Computed values

r2SCAN meta-GGA gives Pt2ZnAl2 (space group P-3m1) a calculated band gap with SOC of 0.00 eV.
r2SCAN meta-GGA predicts that CaZn2Sn2 (space group P4/nmm) has a calculated band gap with SOC of 0.00 eV.
r2SCAN+rVV10 predicts that Hf4Bi3Te (space group Pmmn) has a calculated band gap with SOC of 0.00 eV.
HSE06 hybrid DFT predicts that Ta3Sb2S6 (space group P6_3/mcm) has a calculated band gap with SOC of 0.00 eV.
r2SCAN meta-GGA gives Tl4PbCdO8 (space group R3m) a calculated band gap with SOC of 0.00 eV.
r2SCAN meta-GGA gives Ta3Mn4Al (space group P4/mmm) a calculated band gap with SOC of 0.00 eV.
r2SCAN+rVV10 gives La2GaBi4 (space group P-4m2) a calculated band gap with SOC of 0.00 eV.
r2SCAN meta-GGA predicts that Sr2Au4AlGe3 (space group P-4m2) has a calculated band gap with SOC of 0.00 eV.
HSE06 hybrid DFT predicts that Rb4Y3SbS8 (space group R-3m) has a calculated band gap with SOC of 2.64 eV.
r2SCAN meta-GGA gives Cu3Au5 (space group Cmmm) a calculated band gap with SOC of 0.00 eV.
HSE06 hybrid DFT predicts that SbAsP2 (space group R3m) has a calculated band gap with SOC of 0.00 eV.
r2SCAN meta-GGA gives Y2PdPtGa4 (space group Amm2) a calculated band gap with SOC of 0.00 eV.
r2SCAN+rVV10 predicts that Cs4UNp3Se8 (space group R-3m) has a calculated band gap with SOC of 0.00 eV.
r2SCAN meta-GGA predicts that UGe2 (uranium digermanide) (space group Cmmm) has a calculated band gap with SOC of 0.00 eV. Experimentally, it has a band gap of 0 eV (a metal, no gap).
HSE06 hybrid DFT gives SrPb5Br12 (space group C2/m) a calculated band gap with SOC of 2.84 eV.
r2SCAN meta-GGA gives Hf5Rh6In (space group Immm) a calculated band gap with SOC of 0.00 eV.